DFT results

## trigonal GeSi4C5 [P3m1], neutral antisite germanium on the silicon sublattice (site 4 of 4), 40-atom supercell
MS2 results
computed largest Eg near the Fermi energy: 1.920 eV
computed energy separation between the highest filled and lowest empty states: 1.920 eV

## InGa2P3 [P63mc], neutral Ga vacancy (site 1 of 2), 36-atom cell
DFT-PBEsol results
remark: doubtful
computed largest Eg near the Fermi energy: 0.414 eV

## trigonal InAlN2 [P3m1], substitutional cadmium on the indium site, at a (0001) biaxial strain of +1.5% (ordered structure's axes), site fraction 1/9
DFT-HSE06 results
computed largest Eg near the Fermi energy: 1.441 eV
computed energy separation between the highest filled and lowest empty states: 0.000 eV
total magnetization of the cell: 0.998 μ_B
largest atomic spin magnetic moment: 0.178 μ_B
experimental value: Al0.5In0.5N (alloy, wurtzite, P63mc): optical gap = 2.56 eV (film, sputtered on sapphire, degenerate n-type 10^20-10^21 cm-3, Burstein-Moss shifted)

## BeCdSeTe [P3m1], Sb substituting for Se, 11.1% Sb
DFT-HSE06 results
remark: doubtful: the k-mesh, or the interpolation on it, may be too coarse
computed largest Eg near the Fermi energy: 1.264 eV

## orthorhombic Cd3Zn2Te5 [Imm2], substitutional chlorine on the tellurium site (next to 1 Cd and 3 Zn), x_Cl = 20%
DFT-PBE results
computed largest Eg near the Fermi energy: 0.203 eV
computed energy separation between the highest filled and lowest empty states: 0.000 eV
experimental value: Zn0.40Cd0.60Te (alloy, F-43m): band gap = 1.84 eV (film, 4.5 K, exciton photoluminescence plus binding energy)

## triclinic MoTe4Br [P-1], substitutional bismuth on the tellurium site (site 3 of 4), on 1 of 16 sublattice sites
optB88-vdW results
computed largest Eg near the Fermi energy: 0.318 eV
computed energy separation between the highest filled and lowest empty states: 0.000 eV

## tetragonal Cd5S2Se2Te [I-4m2], neutral selenium-site vacancy, 30-atom supercell
HSE06@PBE results
computed largest Eg near the Fermi energy: 1.418 eV
computed energy separation between the highest filled and lowest empty states: 1.418 eV

## orthorhombic SnSi3O8 [Cmmm], neutral oxygen-site vacancy (next to 3 Si), 24-atom supercell
DFT-r2SCAN results
computed largest Eg near the Fermi energy: 2.437 eV
computed energy separation between the highest filled and lowest empty states: 2.437 eV

## MgPbSeTe [R3m], neutral Se-on-Pb antisite, 28-atom cell
DFT-HSE06 results
computed largest Eg near the Fermi energy: 1.171 eV
computed energy separation between the highest filled and lowest empty states: 1.171 eV

## tetragonal PbTiO3 [P4mm], Hf substituting for Ti, 1 in 6
MS2 results
computed largest Eg near the Fermi energy: 2.127 eV
computed energy separation between the highest filled and lowest empty states: 2.127 eV

## Cd2SeTe [P3m1], S substituting for Se (site 3 of 3), 1 in 9
DFT-r2SCAN results
computed largest Eg near the Fermi energy: 0.557 eV
computed energy separation between the highest filled and lowest empty states: 0.557 eV

## rhombohedral YSc2GaN4 [R3m], neutral yttrium-site vacancy, 32-atom supercell
DFT-PBEsol results
computed largest Eg near the Fermi energy: 0.794 eV
computed energy separation between the highest filled and lowest empty states: 0.000 eV

## trigonal W2SSe3 [P3m1]
DFT-PBE results
computed largest Eg near the Fermi energy: 0.813 eV
computed energy separation between the highest filled and lowest empty states: 0.813 eV

## SiP, neutral antisite silicon on the phosphorus sublattice (site 1 of 3) in a sheet, 36-atom supercell
DFT-r2SCAN results
computed largest Eg near the Fermi energy: 1.084 eV
computed energy separation between the highest filled and lowest empty states: 1.004 eV

## r-BN, neutral nitrogen-site vacancy, 32-atom supercell
rev-vdW-DF2 results
computed largest Eg near the Fermi energy: 2.477 eV
computed energy separation between the highest filled and lowest empty states: 0.000 eV
experimental value: undoped BN (3-layer polytype, R3m): optical gap = 5.95 eV (8 K, micro-photoluminescence)

## monoclinic Mg3Zn5O8 [Cm]
DFT-HSE06 results
computed largest Eg near the Fermi energy: 3.313 eV
computed energy separation between the highest filled and lowest empty states: 3.313 eV

## Cs6AuCuO2 [P-6m2], neutral O vacancy, 30-atom cell
DFT-PBEsol results
computed largest Eg near the Fermi energy: 1.359 eV
computed energy separation between the highest filled and lowest empty states: 0.000 eV

## Zn4TeSe3 [P-43m], neutral Se-on-Te antisite, 32-atom cell
HSE06@PBE results
computed largest Eg near the Fermi energy: 1.984 eV
computed energy separation between the highest filled and lowest empty states: 1.984 eV

## α-quartz GeO2, substitutional gallium on the germanium site, x_Ga = 11.1%
DFT-HSE06 results
remark: doubtful: the result may owe much to the strain of another method's geometry
computed largest Eg near the Fermi energy: 3.742 eV
computed energy separation between the highest filled and lowest empty states: 1.269 eV
largest atomic spin magnetic moment: 0.405 μ_B
experimental value: undoped GeO2 (hexagonal, quartz type, P3121): band gap = 6.6 eV

## hexagonal NaPt2Se3 [P63mc], substitutional antimony on the selenium site (site 2 of 2), on 1 of 12 sublattice sites
r2SCANh results
computed largest Eg near the Fermi energy: 0.588 eV
computed energy separation between the highest filled and lowest empty states: 0.000 eV

## trigonal Ga2AlN3 [P3m1], neutral aluminum-site vacancy (site 1 of 2), 36-atom supercell
DFT-r2SCAN results
computed largest Eg near the Fermi energy: 1.386 eV
computed energy separation between the highest filled and lowest empty states: 0.265 eV
experimental value: Ga2AlN3 (alloy, P63mc): band gap = 4.09 eV (film, photoluminescence peak)

## cubic Ba2TiSnO6 [Fm-3m], substitutional indium on the tin site, on 1 of 4 sublattice sites
DFT-r2SCAN results
computed largest Eg near the Fermi energy: 3.401 eV
computed energy separation between the highest filled and lowest empty states: 0.000 eV

## rhombohedral Cs2O [R-3m], neutral cesium-site vacancy, 36-atom supercell
DFT-r2SCAN results
computed largest Eg near the Fermi energy: 0.792 eV
computed energy separation between the highest filled and lowest empty states: 0.000 eV
experimental value: Cs2O (R-3m): band gap = 2.0 eV (n-type)

## delafossite LaCuO2
DFT-PBEsol results
computed largest Eg near the Fermi energy: 2.413 eV
computed energy separation between the highest filled and lowest empty states: 2.413 eV

## Lu2TaNbO8 [P2], Br substituting for O (site 1 of 4), 1 in 16
DFT-HSE06 results
computed largest Eg near the Fermi energy: 3.222 eV
computed energy separation between the highest filled and lowest empty states: 1.858 eV
total magnetization of the cell: 1 μ_B
largest atomic spin magnetic moment: 0.400 μ_B

## tetragonal Sn3N4 [I41/amd], substitutional indium on the tin site (6-fold site), on 1 of 12 sublattice sites
B3LYP results
computed largest Eg near the Fermi energy: 1.119 eV
computed energy separation between the highest filled and lowest empty states: 0.000 eV
experimental value: undoped Sn3N4 (Fd-3m): band gap = 1.6 eV (powder, soft X-ray absorption and emission spectroscopy)

## tetragonal Li3PS2Se2 [P-421m]
HSE06@PBE results
computed largest Eg near the Fermi energy: 2.962 eV
computed energy separation between the highest filled and lowest empty states: 2.962 eV

## tetragonal KAuF4 [I4/mcm], substitutional oxygen on the fluorine site, on 1 of 16 sublattice sites
revPBE results
computed largest Eg near the Fermi energy: 0.720 eV
computed energy separation between the highest filled and lowest empty states: 0.570 eV

## monoclinic MgZnO2 [Cm], substitutional lanthanum on the magnesium site, -2% biaxial strain in the (10-10) plane (cubic {211}), 25% La substitution
r2SCAN+rVV10 results
computed largest Eg near the Fermi energy: 1.718 eV
computed energy separation between the highest filled and lowest empty states: 0.000 eV
experimental value: Mg0.5Zn0.5O (alloy): band gap = 4.5 eV (film, metastable solid solution)

## trigonal Ca2Mg4AsBi3 [P3m1]
HSEsol results
computed largest Eg near the Fermi energy: 0.998 eV
computed energy separation between the highest filled and lowest empty states: 0.998 eV

## Ca4Te3Se [Pm-3m], Bi substituting for Ca (next to 2 Se and 4 Te), 25% Bi
DFT-HSE06 results
computed largest Eg near the Fermi energy: 0.543 eV
computed energy separation between the highest filled and lowest empty states: 0.000 eV

## Cs4Cl3Br [Pmmm]
PBE0@PBE results
computed largest Eg near the Fermi energy: 6.786 eV
computed energy separation between the highest filled and lowest empty states: 6.786 eV